First-principles data

Compound; Symmetry; System; Theory; Remark; Result; measured
Zn3S2Se; P3m1; +2.4% biaxial strain in the (0001) plane; Stillinger-Weber (force field); -; volume 21.3 Å³/atom; -
Cu2Cd2N; P4/mmm; -; DFT-PBE; -; volume 16.2 Å³/atom; -
CuMg2; Fddd, orthorhombic; uniaxial [010] strain of +2%; PET-OMat-S (machine-learned potential); -; "energy relative to the unstrained cell 1.687 meV/atom; uniaxial stress, positive in tension 1.480 GPa"; -
Ni3Fe3O8; Imm2, orthorhombic; uniaxial [001] strain of -1.6%; MACE-MPA-0 (machine-learned potential); -; volume 10.9 Å³/atom; -
wurtzite InAs; -; +2.4% biaxial strain parallel to (11-20); DFT (LDA); -; lowest optical phonon at the zone centre (negative if imaginary) 42.54 cm⁻¹; -
Zn2SrN2; P2/m, monoclinic; uniaxial [100] strain of -0.8%; rev-vdW-DF2; -; "density of states within about 0.2 eV of the Fermi level 0.209 states/eV per atom; energy relative to the unstrained cell 0.193 meV/atom; uniaxial stress, positive in tension -0.738 GPa"; -
PbZrSr2O6; P4/mmm, tetragonal; -; DFT-PBEsol; -; calculated band gap 0.76 eV; -
AlTa; P4/mmm, tetragonal; -; MACE-MPA-0 (machine-learned potential); -; "elastic constant C11 359.2 GPa; elastic constant C12 126.1 GPa; elastic constant C13 138.9 GPa; elastic constant C33 253.5 GPa; elastic constant C44 100.7 GPa"; -
ScInN2; P3m1, trigonal; ordered, space group P3m1, 38% unlike pairs; DFT-PBEsol; doubtful: it includes the strain energy of another functional's geometry; energy relative to the P3m1 order with 25% unlike pairs 8.338 meV/atom; -
GaB3N2As2; Pmm2; on the lattice of GaB3N2P2; HSE03; -; calculated band gap 0.52 eV; -
WP; P63mc, hexagonal; -; PET-OMat-S (machine-learned potential); -; volume 16.2 Å³/atom; WP (Pnma): volume 14.39 Å³/atom (diffraction)
VCrO3; R3c, rhombohedral; -; DFT-HSE06; -; largest spin moment on one atom 2.344 μB; -
Mo2NbTaP4; Imm2, orthorhombic; -; DFT-PBE; -; longest distance from Mo to its first shell of neighbours 2.472 Å; -
ScFeCl6; -; sheet, +1% biaxial strain in its plane; DFT-PBE; -; calculated band gap 0.85 eV; -
PtPdS4; -; sheet; rev-vdW-DF2; -; calculated smallest direct gap 1.239 eV; -
Ge3Si3N8; R-3m, rhombohedral; -; PET-OMAD-S (machine-learned potential); -; formation energy -0.69 eV/atom; -
TiSnPb2O6; P4/mmm, tetragonal; -; r2SCANh; -; calculated smallest direct gap 2.904 eV; -
PbRb2SeSO6; R-3m, rhombohedral; -; DFT-PBEsol; -; formation energy -1.48 eV/atom; -
Ga3B3N5As; Cm, monoclinic; uniaxial [100] strain of +2.4%; DFT-PBE; -; volume 11.7 Å³/atom; -
AlV2O4; Fd-3m; started as Fd-3m; WC; -; "density of states within about 0.4 eV of the Fermi level 0.609 states/eV per atom; spin polarisation near the Fermi level 44.83 %; largest spin moment on one atom 1.731 μB"; -
Pt3NiSi4; Pm; +2% biaxial strain in the (001) plane; PET-OMAD-S (machine-learned potential); -; "energy relative to the unstrained cell 9.120 meV/atom; mean in-plane stress, positive in tension 5.029 GPa"; -
AlGa2InS6; R3, rhombohedral; -; HSE06@PBE; -; calculated smallest direct gap 1.830 eV; -
CuIrNi; I4mm, tetragonal; at 3 gigapascals; vdW-DF-C09; -; volume 12.0 Å³/atom; -
B3 ZrC; -; -; PET-MAD-S 1.6 (machine-learned potential); -; formation energy -0.43 eV/atom; ZrC (Fm-3m): formation enthalpy -48.5 kcal/mol (298 K)
GeSi3; P2/m, monoclinic; -2.4% biaxial strain parallel to (100); SevenNet-0 (machine-learned potential); without LO-TO splitting; highest zone-center phonon 409 cm-1; Si0.75Ge0.25 (diamond-type random alloy, Fd-3m): highest zone-centre phonon 502 cm⁻¹ (film, 300 K, Raman scattering)
AlIn3SbAs3; P3m1, trigonal; -; PBE+D3(BJ); -; volume 28.9 Å³/atom; -
Ti2SnO6; C222; -; rigid-ion Morse (force field); -; "shear modulus (Hill average) 12.91 GPa; Young's modulus (Hill average) 36.82 GPa"; -
PtCo7Fe8; P4/mmm, tetragonal; -; WC; -; "density of states within about 0.4 eV of the Fermi level 0.773 states/eV per atom; spin polarisation near the Fermi level -57.14 %; largest spin moment on one atom 2.883 μB"; -
rhombohedral Ni3S2; -; +3.6% biaxial strain parallel to (11-20); DFT-PBEsol; -; density of states within about 0.2 eV of the Fermi level 0.468 states/eV per atom; -
SnGe4; R3m, rhombohedral; -; GFN1-xTB (tight binding); -; elastic Debye temperature 255.2 K; -
rock-salt SrSe; Fm-3m; -; GLLB-SC; -; calculated band gap 4.46 eV; band gap 3.81 eV (single crystal, optical spectra)
PbSi7C8; P3m1, trigonal; -; DFT-r2SCAN; doubtful: it includes the strain energy of another functional's geometry; formation energy -0.01 eV/atom; -